Hf6ZrN7 [C2/m], +0.8% biaxial strain in the (001) plane / DFT-r2SCAN / lattice constant a: 10.70 Å / lattice constant b: 3.215 Å / lattice constant c: 9.562 Å / density: 12.79 g/cm³ / mean distance to the nearest neighbour: 2.246 Å / shortest distance from Hf to its first shell of neighbours: 2.223 Å
orthorhombic TiNbSi2 [Cmmm], ε_biax = +1.2% in the (001) plane / PBE+SOC / calculated band gap: 0.0 eV
CoGa [R-3m] / DFT-PBEsol / volume: 12 Å³/atom; vs experiment: CoGa (Pm-3m): volume 11.92 Å³/atom (diffraction)
4H-Ge, ε_biax = -1% in the (0001) plane / Tersoff (force field) / energy relative to the unstrained cell: 2.650 meV/atom / mean in-plane stress, positive in tension: -1.905 GPa
Zr3Sn3N8 [R3] / DFT-PBE / density: 5.542 g/cm³ / mean distance to the nearest neighbour: 2.070 Å / lattice constant a: 10.77 Å / lattice constant c: 6.644 Å / mean distance from the Sn site to its 4 nearest neighbours: 2.080 Å
hexagonal ordered Mg0.75Zn0.25O [P-6m2] / DFT-PBEsol (remark: without LO-TO splitting) / highest zone-center phonon frequency: 573 cm-1
hexagonal HfTaNi6 [P-6m2], ε_biax = +2% in the (11-20) plane / DFT-PBEsol / volume: 12 Å³/atom
tetragonal Ti2MnRh [P4/mmm] / DFT-PBEsol (remark: doubtful) / density of states within about 0.2 eV of the Fermi level: 0.251 states/eV per atom
tetragonal TaCrN2 [P4/mmm], ε_biax = +3% in the (001) plane / DFT (LDA) / net magnetic moment: 0.6 μB/atom
orthorhombic CO2 [Ima2], ε_biax = -1% in the (010) plane / DFT-PBEsol / energy relative to the unstrained cell: 1.997 meV/atom / mean in-plane stress, positive in tension: -3.199 GPa
hexagonal NbMoSe2Te2 [P-6m2], ε_biax = -2% in the (0001) plane / optB88-vdW / density of states within about 0.2 eV of the Fermi level: 0.646 states/eV per atom / energy relative to the unstrained cell: 9.982 meV/atom / mean in-plane stress, positive in tension: -3.288 GPa
WMoS4 [P-6m2], +1.2% biaxial strain in the (0001) plane / PBEsol+SOC (remark: doubtful) / mean electron effective mass: 0.65 m_e
cubic Cd3Bi2 [Pn-3m] / PET-OMat-S (machine-learned potential) / volume: 35 Å³/atom
rhombohedral ScSbSe2Te [R3m], +0.75% uniaxial deformation along [1-100] / DFT (LDA) / hole mass (harmonic mean over directions): 0.403 m_e / energy relative to the unstrained cell: 0.331 meV/atom / uniaxial stress, positive in tension: 0.548 GPa
tetragonal Fe8Co7Ni [P4/mmm], pressurized to 9 GPa / DFT-PBE / change in volume: -4.259 %
hexagonal CdTe / DFT-PBEsol (remark: without LO-TO splitting) / highest zone-center phonon frequency: 144 cm-1; vs experiment: CdTe (F-43m): highest zone-centre phonon 141 cm⁻¹ (Raman scattering)